At the MACE-MPA-0 (machine-learned potential) level, rock-salt NbC (space group Fm-3m) shows a Hill shear modulus of 176.4 GPa, a Hill-averaged Young's modulus of 450.1 GPa, an elastic stiffness constant C11 of 663.6 GPa, an elastic stiffness constant C12 of 170.2 GPa, an elastic stiffness constant C44 of 140.6 GPa and a VRH Poisson's ratio of 0.276. In the lab, NbC (Fm-3m) shows a shear modulus of 182 GPa, a Young's modulus of 580 GPa, a C11 of 620 GPa (rock salt, single crystal), a C12 of 200 GPa (rock salt, single crystal), a C44 of 150 GPa (rock salt, single crystal) and a Poisson's ratio of 0.22 (cubic, 293 K).

At the r2SCAN+rVV10 level, In4TeSe2S (space group #156) shows a Hill shear modulus of 15.09 GPa, a Hill-averaged Young's modulus of 38.23 GPa, an elastic stiffness constant C11 of 68.59 GPa, an elastic stiffness constant C12 of 23.52 GPa and an elastic stiffness constant C13 of 12.73 GPa.

At the MACE-MPA-0 (machine-learned potential) level, SnSi4Ge5 (space group #160) shows a Hill shear modulus of 36.82 GPa, a Hill-averaged Young's modulus of 94.74 GPa, an elastic stiffness constant C11 of 126.9 GPa, an elastic stiffness constant C12 of 48.72 GPa, an elastic stiffness constant C13 of 42.94 GPa and an elastic stiffness constant C33 of 142.8 GPa.

At the SevenNet-l3i5 (machine-learned potential) level, CSn9 (space group #82) shows a Hill shear modulus of 9.33 GPa, a Hill-averaged Young's modulus of 26.17 GPa, an elastic stiffness constant C11 of 54.73 GPa, an elastic stiffness constant C12 of 38.29 GPa, an elastic stiffness constant C13 of 39.89 GPa and an elastic stiffness constant C33 of 55.08 GPa.

At the MACE-MPA-0 (machine-learned potential) level, CsCl-type YMg shows a Hill shear modulus of 28.00 GPa, a Hill-averaged Young's modulus of 69.06 GPa, an elastic stiffness constant C11 of 62.91 GPa, an elastic stiffness constant C12 of 33.29 GPa, an elastic stiffness constant C44 of 42.83 GPa and a VRH Poisson's ratio of 0.233. Experimentally, it has a shear modulus of 26.8 GPa (Voigt average from measured stiffnesses), a C11 of 53.3 GPa, a C12 of 36.4 GPa and a C44 of 39 GPa.

According to PET-OMat-S+D3(BJ) (machine-learned potential), SiSSe (space group #156) (using the GeSSe cell parameters) has a Hill shear modulus of 13.97 GPa, a Hill-averaged Young's modulus of 32.98 GPa, an elastic stiffness constant C11 of 110.2 GPa, an elastic stiffness constant C12 of 28.38 GPa, an elastic stiffness constant C13 of 0.99 GPa and an elastic stiffness constant C33 of 2.85 GPa.

At the PET-OMat-S (machine-learned potential) level, VNb2GeSi5 (space group I4mm) shows a Hill shear modulus of 98.91 GPa, a Hill-averaged Young's modulus of 243.8 GPa, an elastic stiffness constant C11 of 208.8 GPa, an elastic stiffness constant C12 of 144.7 GPa, an elastic stiffness constant C13 of 89.37 GPa and an elastic stiffness constant C33 of 305.6 GPa.

At the PBEsol level, GaInCu2O4 (space group #164) shows a Hill shear modulus of 44.39 GPa, a Hill-averaged Young's modulus of 121.1 GPa, an elastic stiffness constant C11 of 191.7 GPa, an elastic stiffness constant C12 of 86.81 GPa and an elastic stiffness constant C13 of 113.5 GPa.

According to SevenNet-l3i5 (machine-learned potential), NbTa2ZrN4 (space group #65) has a Hill shear modulus of 64.15 GPa, a Hill-averaged Young's modulus of 179.9 GPa, a VRH Poisson's ratio of 0.402, a longitudinal sound velocity v_l (polycrystalline) of 5.923 km/s, a transverse acoustic velocity v_T in polycrystalline form of 2.393 km/s and a Debye characteristic temperature from elastic data of 361.1 K.

At the PET-MAD-S 1.6 (machine-learned potential) level, NbTaN2 (space group #44) shows a Hill shear modulus of 226.2 GPa, a Hill-averaged Young's modulus of 539.6 GPa, a VRH Poisson's ratio of 0.193, a longitudinal sound velocity v_l (polycrystalline) of 7.173 km/s, a transverse acoustic velocity v_T in polycrystalline form of 4.426 km/s and a Debye characteristic temperature from elastic data of 656.6 K.

According to r2SCAN, Sn2CsAsBr2 (space group #187) has a Hill shear modulus of 12.13 GPa, a Hill-averaged Young's modulus of 32.09 GPa, an elastic stiffness constant C11 of 38.36 GPa, an elastic stiffness constant C12 of 23.66 GPa, an elastic stiffness constant C13 of 22.56 GPa and an elastic stiffness constant C33 of 61.32 GPa.

At the r2SCAN+rVV10 level, β-HgS shows a Hill shear modulus of 13.30 GPa, a Hill-averaged Young's modulus of 37.23 GPa, an elastic stiffness constant C11 of 70.51 GPa, an elastic stiffness constant C12 of 57.02 GPa, an elastic stiffness constant C44 of 20.90 GPa and a VRH Poisson's ratio of 0.399. In experiments on it, the C11 is 81.3 GPa (cubic), the C12 is 62.2 GPa (β, 300 K) and the C44 is 26.4 GPa (β, 300 K).

At the MACE-MPA-0 (machine-learned potential) level, HgCd2ZnO4 (space group P3m1) shows a Hill shear modulus of 17.45 GPa, a Hill-averaged Young's modulus of 49.20 GPa, an elastic stiffness constant C11 of 107.9 GPa, an elastic stiffness constant C12 of 73.00 GPa, an elastic stiffness constant C13 of 78.46 GPa and an elastic stiffness constant C33 of 161.6 GPa.

At the MACE-MPA-0+D3(BJ) (machine-learned potential) level, tetragonal GeO2 shows a Hill shear modulus of 134.2 GPa, a Hill-averaged Young's modulus of 333.3 GPa, an elastic stiffness constant C11 of 293.5 GPa, an elastic stiffness constant C12 of 159.1 GPa, an elastic stiffness constant C13 of 147.9 GPa and an elastic stiffness constant C33 of 478.6 GPa. In the lab, it shows a shear modulus of 150.8 GPa (rutile structure, 298 K, isotropic average), a Young's modulus of 378 GPa (tetragonal), a C11 of 337.2 GPa (rutile structure, 298 K), a C12 of 188.2 GPa (rutile structure, 298 K), a C13 of 187.4 GPa (single crystal, ultrasonics) and a C33 of 599.4 GPa (single crystal, ultrasonics).

At the PET-OMat-S (machine-learned potential) level, GaInAs2 (space group #156) shows a Hill shear modulus of 28.56 GPa, a Hill-averaged Young's modulus of 71.80 GPa, an elastic stiffness constant C11 of 88.19 GPa, an elastic stiffness constant C12 of 34.37 GPa, an elastic stiffness constant C13 of 21.77 GPa and an elastic stiffness constant C33 of 111.3 GPa.

At the MACE-MPA-0 (machine-learned potential) level, SnSiC2 (space group #156) shows a Hill shear modulus of 16.07 GPa, a Hill-averaged Young's modulus of 46.08 GPa, an elastic stiffness constant C11 of 126.9 GPa, an elastic stiffness constant C12 of 101.3 GPa, an elastic stiffness constant C13 of 101.0 GPa and an elastic stiffness constant C33 of 217.9 GPa.

According to MACE-MPA-0 (machine-learned potential), Sc5YN6 (space group #47) has a Hill shear modulus of 151.6 GPa, a Hill-averaged Young's modulus of 355.6 GPa, a VRH Poisson's ratio of 0.172, a longitudinal sound velocity v_l (polycrystalline) of 9.184 km/s, a transverse acoustic velocity v_T in polycrystalline form of 5.777 km/s and a Debye characteristic temperature from elastic data of 824.4 K.

At the MACE-MPA-0 (machine-learned potential) level, Pd8In3Sn (space group P-6m2) shows a Hill shear modulus of 24.24 GPa, a Hill-averaged Young's modulus of 68.13 GPa, an elastic stiffness constant C11 of 178.8 GPa, an elastic stiffness constant C12 of 135.6 GPa, an elastic stiffness constant C13 of 64.44 GPa and an elastic stiffness constant C33 of 198.0 GPa.

According to PET-OMat-S (machine-learned potential), Al3P2As (space group #119) has a Hill shear modulus of 43.92 GPa, a Hill-averaged Young's modulus of 110.7 GPa, an elastic stiffness constant C11 of 144.7 GPa, an elastic stiffness constant C12 of 30.47 GPa, an elastic stiffness constant C13 of 56.76 GPa and an elastic stiffness constant C33 of 116.6 GPa.

According to PET-OMat-S (machine-learned potential), CoAl7 (space group P-6m2) has a Hill shear modulus of 10.82 GPa, a Hill-averaged Young's modulus of 31.11 GPa, an elastic stiffness constant C11 of 132.1 GPa, an elastic stiffness constant C12 of 73.02 GPa, an elastic stiffness constant C13 of 57.93 GPa and an elastic stiffness constant C33 of 114.4 GPa.

At the PBEsol level, ZnO (space group #166) (using the NiO cell parameters) shows a Hill shear modulus of 95.50 GPa, a Hill-averaged Young's modulus of 259.1 GPa, an elastic stiffness constant C13 of 246.9 GPa, an elastic stiffness constant C33 of 408.5 GPa, an elastic stiffness constant C44 of 108.9 GPa and a VRH Poisson's ratio of 0.357. When unstrained ZnO (P63mc) is measured, the Young's modulus is 120 GPa (303 K). When unstrained ZnO (wurtzite, P63mc) is measured, the Poisson's ratio is 0.35 (single crystal, average computed from measured stiffnesses). When unstrained ZnO (zincite, P63mc) is measured, the shear modulus is 44.2 GPa (polycrystal, 298 K, 99% dense, ultrasonic interferometry).

At the PET-OMat-S (machine-learned potential) level, Ni4Si3Ge (space group #6) shows a Hill shear modulus of 59.14 GPa and a Hill-averaged Young's modulus of 157.5 GPa.

According to PET-OMAD-S+D3(BJ) (machine-learned potential), Hf4S7Se (space group #6) has a Hill shear modulus of 27.82 GPa, a Hill-averaged Young's modulus of 69.30 GPa and a VRH Poisson's ratio of 0.245.

According to PET-OMat-S (machine-learned potential), V (space group #229) has a Hill shear modulus of 11.83 GPa, a Hill-averaged Young's modulus of 34.67 GPa, an elastic stiffness constant C11 of 236.1 GPa, an elastic stiffness constant C12 of 130.8 GPa, an elastic stiffness constant C44 of 1.16 GPa and a VRH Poisson's ratio of 0.465. Measurements on it find a shear modulus of 48 GPa (bcc), a Young's modulus of 127.6 GPa (isotropic mean value), a C11 of 229 GPa (bcc), a C12 of 119 GPa (cubic, single crystal, 293 K), a C44 of 43.76 GPa (single crystal, 300 K, adiabatic) and a Poisson's ratio of 0.35 (bcc, 298 K).

According to PBE, α-SrSi2 has a Hill shear modulus of 31.43 GPa, a Hill-averaged Young's modulus of 80.30 GPa, an E − E(P4332) of 0.00 meV per atom, a VRH Poisson's ratio of 0.277, a longitudinal sound velocity v_l (polycrystalline) of 5.476 km/s and a transverse acoustic velocity v_T in polycrystalline form of 3.039 km/s.

According to MEAM (force field), NiCo6Fe7 (space group #10) has a Hill shear modulus of 75.56 GPa and a Hill-averaged Young's modulus of 202.5 GPa.

According to MACE-MPA-0 (machine-learned potential), AlGaIn2N4 (space group #111) has a Hill shear modulus of 63.23 GPa, a Hill-averaged Young's modulus of 163.5 GPa, an elastic stiffness constant C11 of 181.2 GPa, an elastic stiffness constant C12 of 108.1 GPa, an elastic stiffness constant C13 of 106.3 GPa and an elastic stiffness constant C33 of 181.7 GPa.

According to MACE-MPA-0 (machine-learned potential), Ga3PAs2 (space group #156) has a Hill shear modulus of 38.24 GPa, a Hill-averaged Young's modulus of 97.37 GPa, an elastic stiffness constant C11 of 128.9 GPa, an elastic stiffness constant C12 of 46.47 GPa, an elastic stiffness constant C13 of 38.76 GPa and an elastic stiffness constant C33 of 137.4 GPa.

According to r2SCAN, ilmenite-type ZnGeO3 has a Hill shear modulus of 62.50 GPa, a Hill-averaged Young's modulus of 169.4 GPa, an elastic stiffness constant C11 of 381.4 GPa, an elastic stiffness constant C12 of 169.0 GPa and an elastic stiffness constant C13 of 103.6 GPa.

At the PBEsol level, Sr2KAsCl2 (space group #187) shows a Hill shear modulus of 13.23 GPa, a Hill-averaged Young's modulus of 34.04 GPa, an elastic stiffness constant C11 of 49.71 GPa, an elastic stiffness constant C12 of 22.69 GPa and an elastic stiffness constant C13 of 10.23 GPa.

According to PET-MAD-S 1.6+D3(BJ) (machine-learned potential), GeSSe (space group #156) has a Hill shear modulus of 19.74 GPa, a Hill-averaged Young's modulus of 50.73 GPa, an elastic stiffness constant C11 of 129.1 GPa, an elastic stiffness constant C12 of 55.18 GPa, an elastic stiffness constant C13 of 12.76 GPa and an elastic stiffness constant C33 of 32.29 GPa.

At the SevenNet-0+D3(BJ) (machine-learned potential) level, Li8GeO6 (space group #148) shows a Hill shear modulus of 62.57 GPa, a Hill-averaged Young's modulus of 158.1 GPa, an elastic stiffness constant C11 of 195.9 GPa, an elastic stiffness constant C12 of 83.14 GPa, an elastic stiffness constant C13 of 63.21 GPa and an elastic stiffness constant C33 of 193.2 GPa.